{"compound": "monoclinic GaCsSBr2(20-1)", "space_group": "C2/m, No. 12", "method": "r²SCAN", "ionization energy [eV]": 5.95}
{"compound": "monoclinic IrInNa2S4", "space_group": "P2/c, No. 13", "method": "r²SCAN", "formation energy [eV/atom]": -0.98}
{"compound": "TlNbI3Br3", "space_group": "R3", "method": "vdW-DF-cx", "formation energy [eV/atom]": -0.64}
{"compound": "triclinic CuAg3Si2Te6(100)", "space_group": "P1, No. 1", "method": "r2SCAN+rVV10", "surface energy [J/m2]": 0.40}
{"compound": "La2GaGe2", "space_group": "C2/m", "method": "r²SCAN", "phonon-limited resistivity at 300 K along the best direction [μΩ cm]": 63.09}
{"compound": "211 MAX phase AlV2C", "method": "r²SCAN", "spin polarisation of the current, negative for the minority spin [%]": 0.00, "lowest plasma frequency of any direction [eV]": 2.18, "highest plasma frequency of any direction [eV]": 4.74, "resistivity times mean free path [10⁻¹⁶ Ω m²]": 11.7, "resistivity times mean free path, along the best axis [10⁻¹⁶ Ω m²]": 8.8, "resistivity times mean free path, along the worst axis [10⁻¹⁶ Ω m²]": 33.0}
{"compound": "rutile HfO2", "experiment": "HfO2 (monoclinic, P21/c): formation enthalpy = -1144.7 kJ/mol (298 K)", "method": "HSEsol", "formation energy [eV/atom]": -3.68}
{"compound": "rhombohedral Mo7Bi7O30", "space_group": "R3, No. 146", "method": "r2SCAN+U", "density [g/cm³]": 7.28, "energy above competing phases [meV/atom]": 56}
{"compound": "Ca4Zn2Te3", "space_group": "P-3m1", "method": "vdW-DF-cx", "net magnetic moment [μB/atom]": 0.00}
{"compound": "cubic In2ZnS4", "space_group": "Fd-3m, No. 227", "system": "bands: hse06, direction: fastest, kelvin: 300, field: 100, length: 50", "method": "ensemble Monte Carlo (on r2SCAN's valleys corrected by HSE06)", "maximum drift velocity of electrons [10⁷ cm/s]": 1.25, "field at which electrons reach 90% of their maximum velocity [kV/cm]": 30, "fall of the electrons' velocity between the field of its maximum and twice that field [%]": 16, "drift velocity of electrons at 100 kV/cm [10⁷ cm/s]": 1.05, "mean energy of electrons at 100 kV/cm [eV]": 0.278, "mean velocity of electrons over their first 50 nm at 100 kV/cm [10⁷ cm/s]": 1.92}
{"compound": "wurtzite-derived orthorhombic SnZnN2(121)", "space_group": "Pna2_1, No. 33", "method": "r²SCAN", "remark": "may be polar", "surface energy [J/m2]": 1.72}
{"compound": "rhombohedral Sc4CON2", "space_group": "R-3m, No. 166", "method": "r²SCAN", "formation energy [eV/atom]": -2.11}
{"compound": "Al2SeS2", "space_group": "P3m1", "method": "r2SCAN+rVV10", "shear modulus [GPa]": 25, "Young's modulus [GPa]": 64}
{"compound": "beta-BiI", "space_group": "C2/m", "system": "(101) surface", "method": "r2SCAN+rVV10", "surface energy [J/m2]": 0.17}
{"compound": "TiWN2", "space_group": "P4/mmm", "method": "r2SCAN, for the best-conducting or the mean polarisation", "remark": "above a zero of ε1 at 3.87 eV that is too damped to count", "energy of the lowest plasmon for the best-conducting or the mean polarisation [eV]": 16.81}
{"compound": "orthorhombic GaCo4Y", "space_group": "Cmmm, No. 65", "experiment": "GaCo4Y (alloy, P6/mmm): saturation moment per atom = 0.7167 μB (4 K, magnetisation to 9 T); GaCo4Y (alloy, P6/mmm): ordered moment = 1.6 μB (for Co, 2 K, powder neutron diffraction)", "method": "revTPSS", "largest atomic moment [μB]": 1.51, "magnetisation [T]": 0.00, "size of the spin polarisation at Fermi level [%]": 0.00, "lead of parallel spins over the best other order [meV per magnetic atom]": -8}
{"compound": "triclinic Zn8N8H16ClF7", "space_group": "P1, No. 1", "method": "r2SCAN, of the electrons alone, at long wavelengths", "birefringence": 0.090, "refractive index": 1.628}
{"compound": "orthorhombic TiCs4SiAs4", "space_group": "I222, No. 23", "method": "HSE06", "calculated band gap [eV]": 1.27}
{"compound": "triclinic MoO5S", "space_group": "P-1, No. 2", "method": "HSE06", "remark": "without scattering by spins", "lattice thermal conductivity along a at 300 K by the Boltzmann equation in HSE06 [W/(m K)]": 3.64, "lattice thermal conductivity along b at 300 K by the Boltzmann equation in HSE06 [W/(m K)]": 3.77, "lattice thermal conductivity along c at 300 K by the Boltzmann equation in HSE06 [W/(m K)]": 3.59, "mean lattice thermal conductivity with one isotope of each element at 300 K by the Boltzmann equation in HSE06 [W/(m K)]": 3.88, "lattice thermal conductivity in its best direction at 300 K by the Boltzmann equation in HSE06 [W/(m K)]": 5.67}
{"compound": "triclinic V2TiCrCa4O12", "space_group": "P-1, No. 2", "method": "r2SCAN+U", "largest atomic moment [μB]": 2.31, "magnetisation [T]": 0.00, "lead of parallel spins over the best other order [meV per magnetic atom]": -11}
{"compound": "chalcopyrite InAgS2", "experiment": "band gap = 1.87 eV (tetragonal chalcopyrite)", "method": "HSE06", "calculated least direct gap [eV]": 1.48}
{"compound": "orthorhombic Sn2HfO6", "space_group": "Pnnm, No. 58", "system": "temperature: 300, grain: 20", "method": "Boltzmann equation in r2SCAN", "mean lattice thermal conductivity at 300 K by the Boltzmann equation in r2SCAN [W/(m K)]": 25.61, "lattice thermal conductivity in its worst direction at 300 K by the Boltzmann equation in r2SCAN [W/(m K)]": 16.92, "ratio of the best direction's lattice thermal conductivity to the worst's at 300 K by the Boltzmann equation in r2SCAN": 2.34, "mean width of the phonons, as a share of their frequency, at 300 K by the Boltzmann equation in r2SCAN [%]": 0.90, "share of the lattice thermal conductivity that is tunnelling between modes at 300 K by the Boltzmann equation in r2SCAN [%]": 2.00, "mean lattice thermal conductivity in r2SCAN at 300 K in grains of 20 nm [W/(m K)]": 7.6}
{"compound": "monoclinic ordered Ga0.5Al1.5O3", "space_group": "Cm, No. 8", "system": "temperature: 300, grain: 20", "method": "r²SCAN", "lattice thermal conductivity in its best direction at 300 K by the Boltzmann equation in r2SCAN [W/(m K)]": 36.39, "mean lattice thermal conductivity with one isotope of each element at 300 K by the Boltzmann equation in r2SCAN [W/(m K)]": 26.32, "share of the heat-carrying phonons' scattering that is by four-phonon collisions at 300 K by the Boltzmann equation in r2SCAN [%]": 2.9, "free path beyond which half of the heat is carried at 300 K by the Boltzmann equation in r2SCAN [nm]": 68.9, "lattice thermal conductivity along a at 300 K by the Boltzmann equation in r2SCAN [W/(m K)]": 18.54, "lattice thermal conductivity along b at 300 K by the Boltzmann equation in r2SCAN [W/(m K)]": 36.39}
{"compound": "monoclinic WHf4O11", "space_group": "C2, No. 5", "method": "HSE06", "calculated least direct gap [eV]": 4.88, "density [g/cm³]": 7.46, "energy above competing phases [meV/atom]": 58}
{"compound": "monoclinic Cs5SiBiAs2", "space_group": "P2_1/m, No. 11", "method": "r²SCAN", "net magnetic moment [μB/atom]": 0.00}
{"compound": "rhombohedral Mo3Y2O12", "space_group": "R-3c, No. 167", "experiment": "Mo3Y2O12 (P-421m): volume = 16.54 Å³/atom (293 K, diffraction)", "method": "r²SCAN", "volume [Å³/atom]": 21.7}
{"compound": "Sn3TeSe2", "space_group": "Pnma", "method": "r2SCAN+rVV10", "density [g/cm³]": 6.13, "cohesive energy [eV/atom]": 3.45}
{"compound": "orthorhombic In3AsP2", "space_group": "Imm2, No. 44", "method": "r2SCANh", "formation energy [eV/atom]": -0.41}
{"compound": "monoclinic ZrBiSrCs3Te3", "space_group": "P2_1/c, No. 14", "method": "r²SCAN", "bulk modulus [GPa]": 11}
{"compound": "rhombohedral Al9BeBO16", "space_group": "R3m, No. 160", "method": "r²SCAN", "volume [Å³/atom]": 8.9}
{"compound": "BeAl4S7", "space_group": "Cc", "method": "DD-RSH-CAM", "calculated excess of the least direct gap over the band gap by DD-RSH-CAM [eV]": 0.06}
{"compound": "rhombohedral LuSb3O6", "space_group": "R-3, No. 148", "system": "gap: HSE06, wavelength: 589, thickness: 500", "method": "r2SCAN with independent particles and HSE06's gap, at 589 nm", "refractive index at 589 nm, if that lies below the direct gap": 2.27, "birefringence at 589 nm, if that lies below the direct gap": 0.077}